Calculated properties

When HfFe4Si3 [R-3m] is calculated with DFT-PBE, the average volume per atom is 12 A^3/atom.
When orthorhombic Ca$_3$AlAs$_3$ [Pnma] is calculated with DFT-r2SCAN, the net magnetization is 0.0 μB/atom.
We ran DFT-r2SCAN on tetragonal CuCr$_2$Se$_2$SCl [P4$_1$] and found that its largest site-resolved magnetic moment is 2.86 μB, its spontaneous magnetization is 0.52 T and its energy of the lowest non-ferromagnetic order relative to the ferromagnetic state is 15 meV per magnetic atom.
We ran DFT-r2SCAN on triclinic U$_5$N$_4$F [P-1] and found that its average volume per atom is 15 A^3/atom.
We ran DFT-r2SCAN on hexagonal Ta$_3$Mo$_3$B$_2$P [P-62m] (non-spin-polarized) and found that its formation energy from the elements is -0.5 eV atom⁻¹.
We ran DFT-PBE on ReB2 [Pmmn] and found that its density is 12.47 g cm⁻³, its decomposition energy (negative if stable) is 71 meV/atom, its cohesive energy E$_c$ is 7.14 eV atom⁻¹ and its N(E$_F$) is 0.29 per eV per atom. In the lab, ReB2 (P63/mmc) shows a density of 12.7 g/cm³.
When orthorhombic Li$_3$Cu$_2$Ga$_5$Se$_{10}$ [C222] is calculated with r²SCAN+rVV10 (remark: the crystal is unstable), the energy released on O$_2$ uptake is 4.97 eV per molecule.
We ran r²SCANh on Sr3P2 [P-3m1] and found that its calculated VBM–CBM gap is 2.0 eV.
When BaTiFeAs2 [P42/mmc] is calculated with DFT-r2SCAN, the average volume per atom is 22 A^3/atom.
When rhombohedral RhBO$_3$ [R-3c] is calculated with r²SCAN+rVV10, the average volume per atom is 9 A^3/atom.
When monoclinic MnPa$_2$O$_6$ [C2/c] is calculated with PBE+U, the average volume per atom is 13 A^3/atom.
When orthorhombic AlSiP [Pnma] is calculated with LAK, the net magnetization is 0.0 μB/atom.
When orthorhombic NaNbO$_3$ (sodium niobate) [Fddd] is calculated with DFT-HSE06, the calculated minimum direct band gap is 5.21 eV. Experiment gives NaNbO3 (Pbcm) a smallest direct gap of 4.45 eV (295 K, spectroscopic ellipsometry).
When orthorhombic La$_2$AgInSe$_3$S$_2$ [Cmc2$_1$] is calculated with r²SCAN+rVV10, the density is 6.19 g cm⁻³, the decomposition energy (negative if stable) is 54 meV/atom and the cohesive energy E$_c$ is 4.72 eV atom⁻¹.
We ran DFT-r2SCAN on orthorhombic Lu$_3$Pt$_5$Be$_2$Al$_4$ [Immm] and found that its density is 11.94 g cm⁻³, its decomposition energy (negative if stable) is 35 meV/atom, its cohesive energy E$_c$ is 5.61 eV atom⁻¹ and its N(E$_F$) is 0.34 per eV per atom.
We ran DFT-PBE on cubic BaHgTe [F-43m] and found that its calculated minimum direct band gap is 2.13 eV.